First-principles data

SrCu2O2 (space group No. 141), under biaxial strain of +1% in the (100) plane / HSE06 / computed direct band gap 3.245 eV / orientationally averaged effective hole mass (harmonic average) 0.911 m0 / strain-induced change in total energy 1.424 meV atom⁻¹ / ⟨σ∥⟩ (tension positive) 1.670 GPa [lab value: unstrained SrCu2O2 (I41/amd): band gap = 3.3 eV]